Computed values

According to r2SCAN+U, MnIn2CrO7 (space group C2/m) has a density of 6.41 g/cm³ and an energy above competing phases of 45 meV/atom.
At the r2SCAN+U level, calcium chromate(VI) (space group I4$_{1}$/amd) shows a net magnetic moment of 0.00 μB per atom.
According to r2SCAN+U+rVV10, Li$_{7}$V$_{2}$O$_{2}$Cl$_{9}$ (space group C2/m) has a volume of 16.5 Å³ per atom.
At the r2SCAN level, Hf$_{2}$Rh (space group I4/mcm) shows a density of 13.09 g/cm³, an energy above competing phases of 47 meV/atom, a cohesive energy of 6.65 eV/atom and a states at Fermi level of 1.12 per eV per atom.
Experiment gives BiOCl (P4/nmm) a band gap of 3.19 eV. At the optB86b-vdW level, tetragonal bismuth(III) oxychloride (space group P4/nmm) shows a calculated band gap of 2.62 eV.
According to PBE, Ta2VO3 (space group Imma) has a net magnetic moment of 0.00 μB per atom.
At the r2SCAN level, L21 TiMnRh$_{2}$ (spin polarization neglected) shows a density of 9.43 g/cm³, a cohesive energy of 4.70 eV/atom and a states at Fermi level of 3.375 per eV per atom.
At the G₀W₀@r2SCAN, before the exciton level, ilmenite cadmium metatitanate shows a calculated band gap by G0W0, before the exciton of 4.85 eV.
In experiments on CuF2 (P21/c), the ordered moment is 0.75 μB (for Cu, at 1.9 K, by neutron diffraction, on a powder). According to r2SCAN, monoclinic copper difluoride (space group P2$_{1}$/c) has a largest atomic moment of 0.74 μB, a magnetisation of 0.00 T and a lead of parallel spins over the best other order of -26.9 meV per magnetic atom.
At the PBE level, AlSiO2(PO4) (space group I222) shows a net magnetic moment of 0.00 μB per atom.
At the r2SCAN+U level, Na$_{3}$Mn$_{2}$O$_{5}$ (space group P$\bar{1}$) shows a formation energy of -1.95 eV per atom.
At the r2SCAN level, La$_{6}$Al$_{2}$As$_{7}$ (space group R$\bar{3}$) shows a volume of 27.8 Å³ per atom.
At the r2SCAN0 level, lithium caesium sulphate (space group F$\bar{4}$3m) shows a formation energy of -2.09 eV per atom.
According to PBE, Cs2Pd3S4 (space group Fmmm) has a net magnetic moment of 0.00 μB per atom.
At the r2SCAN+U level, FeCrO3 (space group Cmc21) shows a largest atomic moment of 3.84 μB, a magnetisation of 0.00 T and a lead of parallel spins over the best other order of -130 meV per magnetic atom.
According to r2SCAN, Na$_{2}$CdO$_{2}$ (space group Cc) has a calculated band gap of 1.10 eV.
According to r2SCAN, Sm$_{3}$Bi$_{2}$ (space group I4/mmm) has a density of 9.03 g/cm³, an energy above competing phases of 23 meV/atom and a states at Fermi level of 0.68 per eV per atom.
According to r2SCAN+U, KVSi$_{2}$O$_{6}$ (space group C2/c) has a density of 3.52 g/cm³ and an energy above competing phases of 11 meV/atom.
At the r2SCAN+rVV10 level, cesium bromodichloride (space group Pnma) shows a calculated least direct gap of 2.95 eV.
At the r2SCAN level, PrFeCo4 (space group Cmmm) (remark: 4f moments left out) shows a net magnetic moment of 1.49 μB per atom.
At the HSE06 level, TlHg$_{3}$O$_{2}$F$_{3}$ (space group C2) shows a calculated least direct gap of 3.11 eV.
According to PBE, K2NiCoF6 (space group P4/mmm) has a density of 3.77 g/cm³, an energy above competing phases of 0 meV/atom and a cohesive energy of 4.05 eV/atom.
According to an optimally tuned hybrid (PBE-based), magnesium indium selenide (space group P$\bar{4}$2m) has a tuned share of exact exchange at short range of 33.3 % and a spread of the Wannier function that it's tuned on of 2.18 Å².
At the r2SCAN+U level, CoSi$_{2}$O$_{5}$ (space group Pc) (remark: the magnetic order is undecided) shows a largest atomic moment of 2.53 μB, a magnetisation of 0.00 T and a lead of parallel spins over the best other order of -16 meV per magnetic atom.
At the r2SCAN level, LiTmF4 (space group P4/nbm) shows a volume of 11.2 Å³ per atom.
At the r2SCANh level, Mg2TiC2 (space group P-3m1) shows a density of 2.96 g/cm³ and an energy above competing phases of 380 meV/atom.
According to HSE06, Mg$_{2}$PbAs$_{2}$ (space group P$\bar{3}$m1) has a calculated band gap of 0.88 eV.
According to r2SCAN+U, Li5V2Si2O10 (space group Pmm2) has a volume of 10.0 Å³ per atom.
At the r2SCAN level, Pt$_{3}$In$_{2}$ (space group R$\bar{3}$m) shows a volume of 18.9 Å³ per atom.
At the r2SCAN level, MgNi2ZnSb2 (space group I-42d) shows a net magnetic moment of 0.00 μB per atom.
At the r2SCANh level, ZnBeGe$_{2}$N$_{4}$ (space group Pmm2) shows a formation energy of -0.52 eV per atom.
According to r2SCAN, Ba$_{2}$CuO$_{2}$(CO$_{3}$) (space group I$\bar{4}$2m) has a calculated least direct gap of 1.01 eV.